According to PBE, BaNi2As2 (No. 12) (+1% biaxial strain parallel to (001)) has a largest Ba–ligand distance in the first coordination shell of 4.211 Å and a relative change in the (001) interplanar spacing of -0.992 %.
According to PET-OMat-S (machine-learned potential), TiSiCSn (No. 156) has an enthalpy of formation of 0.56 eV per atom.
According to rVV10, Ti4S2Se3Te3 (No. 156) has a density of electronic states g(E) within roughly 0.4 eV on either side of the Fermi level of 0.721 states/eV per atom.
According to PBEsol, SnGe2O6 (C222) (on the lattice of Ti2SnO6) has a mean nearest-neighbour distance of 1.803 Å and a mean distance between the germanium site and the 4 closest atoms of 1.783 Å.
At the PET-OMat-S (machine-learned potential) level, PdZnAl4 (No. 97) (+1.2% biaxial strain parallel to (100)) shows an E_strain of 1.704 meV/atom and a mean in-plane stress (negative in compression) of 1.340 GPa.
At the PBEsol level, ordered Ge1.5Si1.5N4 (No. 6) (uniaxially strained by -2% along [001]) shows a lattice parameter along the a axis of 7.832 Å, a cell length b of 3.003 Å, a unit-cell edge length c of 7.690 Å, a calculated density of 4.350 g/cm3, a mean nearest-neighbour distance of 1.765 Å and a minimum first-shell coordination distance d_min of N of 1.729 Å.
At the r²SCAN level, Cs4BaBr6 (No. 167) (uniaxially strained by +1.2% along [11-20]) (remark: doubtful) shows a hole effective mass (harmonic mean over directions) of 2.462 m_e.
According to r²SCAN, Hf3CN2 (C2/m) has an enthalpy of formation of -1.78 eV per atom.
At the PBE level, MnPtAlSn (No. 216) shows a calculated E_gap of 0.00 eV.
At the PBE level, Ca2Bi (No. 139) shows an atomic volume of 33.6 Å³/atom. When it is measured, the volume is 30.71 Å³/atom (diffraction).
At the PBE level, AgCuAl2 (No. 25) (+4.5% uniaxial deformation along [001], cell otherwise fixed) shows a density of electronic states g(E) within roughly 0.2 eV on either side of the Fermi level of 0.286 states/eV per atom, an average Fermi velocity of 8.328 10⁵ m/s, an E_strain of 11.00 meV/atom and an axial stress under uniaxial loading (tensile positive) of 4.721 GPa.
According to PET-OMat-S (machine-learned potential), PdNiGeSi (No. 99) has a lowest zone-centre optic mode frequency (negative when imaginary) of 128.5 1/cm.